{"compound": "CsTaS3", "space_group": "P63mc", "method": "r²SCAN", "calculated band gap [eV]": 0.68}
{"compound": "LiLaVO4", "space_group": "P4/nmm", "system": "no spin", "method": "PBEsol+U", "energy relative to the ferromagnetic start [meV per V atom]": 482.8}
{"compound": "K4ZnAs2", "space_group": "R-3m", "method": "GGA-PBEsol", "volume [Å³ per atom]": 35.7, "measured": "volume = 36.67 Å³/atom (293 K, diffraction)"}
{"compound": "B1 AgBr", "method": "HSE06@PBE", "calculated smallest direct gap [eV]": 3.602, "measured": "AgBr (phase not stated): smallest direct gap = 4.44 eV (4.2 K, exciton peak plus binding energy, optical absorption)"}